Computed values

1. MgTaPt₂ [No. 25]: HSE06 calculated bandgap energy 0.00 eV
2. HfZrTiS6 [Cm], -1.2% uniaxial strain along [010]: TASK calculated bandgap energy 1.01 eV
3. LiMgSeCl [No. 160]: HSE06 calculated bandgap energy 4.14 eV
4. Li₇O₂Cl₃ [No. 139]: WC calculated bandgap energy 4.89 eV
5. Mo₃AlNi₂ [No. 156]: HSE06 calculated bandgap energy 0.00 eV
6. delafossite YCuO₂ [No. 166]: HSE06 calculated bandgap energy 3.97 eV; vs measured: YCuO2 (phase not stated): optical gap = 3.5 eV
7. SbTe₅ [No. 10], +1% (001) biaxial strain: HSE06 calculated bandgap energy 0.00 eV
8. Y₂Cu₂Sn [No. 65]: HSE06 calculated bandgap energy 0.00 eV
9. ZnCdSSe [No. 26]: r²SCAN+D3(BJ)+SOC calculated bandgap energy 1.72 eV; vs measured: Cd0.5Zn0.5S0.5Se0.5 (wurtzite, P63mc): band gap = 2.43 eV (film, 300 K, optical transmission)
10. Mg₄Sb₂O [No. 139], same cell size and shape as Mg₄Bi₂O: HSE06 calculated bandgap energy 0.56 eV
11. Pb₇Sn₃ [No. 12], -2% (001) biaxial strain: LDA calculated bandgap energy 0.00 eV
12. MgBe₂As₂ [No. 164]: HSE06 calculated bandgap energy 0.97 eV